crystal; symmetry; system; method; remark; result; measured
RuAgO₄; C2/c, No. 15; neutral O vacancy (VO) (site 2 of 2), periodic cell with 24 atoms; HSE06; -; density of states within about 0.4 eV of the Fermi energy 0.229 states/eV per atom; -
WMo2S5Te; P3m1; neutral W-on-S antisite (site 1 of 5), 63-atom cell; r2SCAN+rVV10; -; "avg. 1NN radial relaxation around the defect (+ outward, − inward) -0.072 Å; largest displacement magnitude among host-lattice atoms 0.085 Å"; -
(110)-oriented MgPtAgGa surface; F4̄3m, No. 216; 8.9 Å thick; r2SCAN+SOC; -; WF 4.44 eV; -
V5Cr; Cmmm; -; r2SCAN; -; "a 4.048 Å; lattice constant b 12.89 Å; lattice parameter c 2.965 Å; mass density 6.582 g/cm3; average nearest-neighbor distance 2.511 Å; shortest interatomic distance 2.509 Å"; -
YNiAu; P21/c; (001) surface, 13.7 Å film; LDA; doubtful: it includes the strain energy of another functional's geometry; surface energy γ 1.94 J m⁻²; -
Hf₄Pd; I4/mmm, No. 139; -; PBEsol; -; average volume per atom 20.0 Å³ per atom; -
ordered SnS₁.₅Se₀.₅; -; substitutional Bi impurity at the Se site (BiSe) in a sheet, 1/6 substitution; PBEsol; -; ΔE_sub 2.00 eV; -
(101)-oriented Nb₄MoGe₃ surface; I4/mcm, No. 140; 11.3 Å thick; HSE06; -; WF 4.03 eV; -
Sr₄Pt₂Pd; R3̄m, No. 166; -; vdW-DF-C09; -; ΔEf -0.67 eV per atom; -
Rb2CdF4; I4/mmm; -; PET-MAD-S 1.6 (machine-learned potential); -; average volume per atom 19.2 Å³ per atom; -
Ti₂TaGe₆; C222, No. 21; -; HSE06; -; density of states within about 0.4 eV of the Fermi energy 0.264 states/eV per atom; -
chalcopyrite CuGaTe₂; -; substitutional Bi impurity at the Cu site (BiCu), 1/8 substitution; OFR2; doubtful: it includes the strain energy of another functional's geometry; ΔE_sub 2.82 eV; -
rock-salt PbS; -; -; SevenNet-l3i5 (machine-learned potential); -; average volume per atom 27.1 Å³ per atom; volume = 26.06 Å³/atom (250 K, diffraction)
(001)-oriented ScRu₄Sn₆ surface; I4̄2m, No. 121; 14.6 Å thick; r2SCAN; -; "average nearest-neighbor distance 2.656 Å; slab thickness between the outermost nuclei 13.84 Å; shortest interatomic distance 2.562 Å"; -
(101̄0)-oriented Sc₂Mn₃Ge surface; P6₃/mmc, No. 194; 4.2 Å thick; PBEsol; -; "average nearest-neighbor distance 2.392 Å; slab thickness between the outermost nuclei 3.437 Å; shortest interatomic distance 2.088 Å"; -
Zr4CoNi; I422; (100) surface, 12.7 Å film; PBEsol; -; density of states within about 0.2 eV of the Fermi energy 1.247 states/eV per atom; -
WReSn; I4/mmm; -; HSE06; doubtful; density of states within about 0.4 eV of the Fermi energy 0.234 states/eV per atom; -
YCuOSe; P4/nmm; (100) surface, 5.8 Å film; PBEsol; -; surface energy γ 1.00 J m⁻²; -
(100)-oriented MgLaPt surface; P4/nmm, No. 129; 10.5 Å thick; HSE06; -; WF 3.17 eV; -
V₃W₆Cr₂; -; (110)-oriented slab, with a thickness of about 8 Å, orientation given in the ordered crystal's own axes; HISS; -; WF 4.84 eV; -
Sr5InGa5; P-6m2; -; r2SCAN; -; density of states within about 0.4 eV of the Fermi energy 0.509 states/eV per atom; -
ordered LiBa₀.₅Sr₀.₅Sb; P3̄m1, No. 164; -; r2SCAN; -; "calculated widest band gap in the vicinity of the Fermi level 1.038 eV; calculated HOMO-LUMO gap 1.038 eV"; -
ZnGa₂SnN₄; Pmm2, No. 25; neutral N vacancy (VN) (next to 2 Ga and 2 Zn), 32-site supercell, all Δμ = 0 relative to the elemental phases; SevenNet-l3i5 (machine-learned potential); -; defect formation enthalpy ΔHf 2.53 eV; -
(101)-oriented ordered Zr₂Ge₀.₅Si₀.₅ surface; P4/mcc, No. 124; 4.1 Å thick; HSE06; -; calculated VBM–CBM gap 0.00 eV; -